Simulation summary

compound & space group & case & experimental value & theory & result \\
\hline
Zr4Ni2P5 & P-3m1 & - & - & PBE & maximum local spin moment 0.000 Bohr magnetons \\
Li4Co3NiO8 & R-3m & - & - & LDA & theoretical energy gap 0.00 eV \\
Li6In5Al & P3m1 & at 2.5 GPa & - & LDA & theoretical energy gap 0.00 eV \\
ScAuZr2O6 & I-42m & - & - & SevenNet-l3i5 (machine-learned potential) & lowest optical phonon frequency at Γ (imaginary shown as negative) -223.9 cm^-1 \\
Al4N2AsSb & P-42m & - & - & rSCAN & E_form -0.59 eV/atom \\
InGaP2 & P3m1 & +1.6% [0001] uniaxial strain, lateral dimensions fixed & - & GFN1-xTB (tight binding) & strain energy 2.796 meV atom⁻¹; σ_uniaxial (tensile > 0) 2.283 GPa \\
Pd2GeSi & P21/m & under biaxial strain of +2.4% in the (001) plane & - & revPBE & average DOS within approximately ±0.2 eV of the Fermi level 0.241 states/eV per atom \\
Nb6CoCu & Pm-3 & +1.6% uniaxial strain along [001] & - & PBEsol & theoretical energy gap 0.00 eV \\
C36 NbCo2 & P63/mmc & - & NbCo2 (Fd-3m): volume = 12.95 Å³/atom (diffraction) & PBEsol & V/N 12.2 A^3/atom \\
NbTaN2 & P-6m2 & - & - & LDA & V/N 10.3 A^3/atom \\
Pb3CGe2 & P3m1 & - & - & LAK & V/N 29.8 A^3/atom \\
In3AlN4 & Pm & ε_[100] = +2%, uniaxial & - & mBJ & electron effective mass 0.17 m_0 \\
Sn3GeSi2N8 & Pm & ε_[001] = -2%, uniaxial & - & PBEsol+D3 & electron effective mass 0.24 m_0 \\
PbGeS2Se2 & - & sheet & - & revPBE & WF 5.77 eV \\
theta-CuGa2 & - & - & - & r2SCAN & average DOS within approximately ±0.2 eV of the Fermi level 0.250 states/eV per atom; Fermi velocity averaged over the Fermi surface 11.64 10⁵ m/s \\
PbMn4SeTe4 & R3m & - & - & LDA & net magnetization 1.95 μ_B/atom \\